DFT results

| formula | space group | system | experiment | theory | theoretical band gap [eV] |
|---|---|---|---|---|---|
| AgHgAsS3 | Cc | - | band gap = 1.9 eV (powder) | SCAN | 1.40 |
| Lu2GaAlO6 | Cm | - | - | HSE06@PBE | 5.15 |
| A15 Nb3Sb | - | +1.6% uniaxial strain along [001] | unstrained Nb3Sb (A15, Pm-3n): band gap = 0 eV (a metal, no gap) | DFT (PBE) | 0.00 |
| 4H-zinc sulfide | - | -1.6% biaxial strain in the (0001) plane | unstrained ZnS (4H, P63mc): band gap = 3.85 eV | HSE06@PBE | 3.46 |
| WGeSi | Cmmm | +1.2% biaxial strain in the (001) plane | - | DFT (PBE) | 0.00 |
| Al3InN4 | I4/mmm | - | - | DFT (LDA) | 2.16 |
| NiCoIn | P63/mmc | at 16 GPa | - | revPBE | 0.00 |
| In3GaSe3S | P3m1 | +3% biaxial strain in the (0001) plane | - | PBE+D3(BJ) | 0.00 |
| TaSn4S10 | P-3m1 | +0.8% uniaxial strain along [1-100] | - | rVV10 | 0.00 |
| Ti2SiO6 | C2 | - | - | hybrid DFT (HSE06) | 5.46 |
| bismuth antimonate (BiSbO4) | Cmmm | - | - | PBE0@PBE | 2.52 |
| Cu3Au-type Nb3Si | - | - | band gap = 0 eV (Cu3Au type, a metal, no gap) | DFT (PBEsol) | 0.00 |